N2 Sc3 (space group No. 164), +1.5% biaxial strain in the (0001) plane / DFT (PBEsol) / volume 14.1 Å³ per atom
Al3 In1 N4 (space group No. 25) / DFT-LDA / volume 11.3 Å³ per atom
zinc-blende CdSe (space group No. 216) / BLYP / volume 31.2 Å³ per atom [measured: CdSe (P63mc): volume 28.05 Å³/atom (diffraction)]
As1 P1 S8 Sc2 (space group No. 1) / MACE-MPA-0+D3(BJ) (machine-learned potential) / volume 21.4 Å³ per atom
Cd2 Hg3 S8 Zn3 (space group No. 156) / PET-MAD-S 1.6 (machine-learned potential) / volume 23.4 Å³ per atom
BeCdSe2 (space group I-42d) / DFT-LDA / volume 21.0 Å³ per atom
Sc1 Zn1 Zr4 (space group No. 65) / HSE12s / volume 22.2 Å³ per atom
Hg4 S3 Se1 (space group No. 139) / DFT (PBEsol) / volume 20.9 Å³ per atom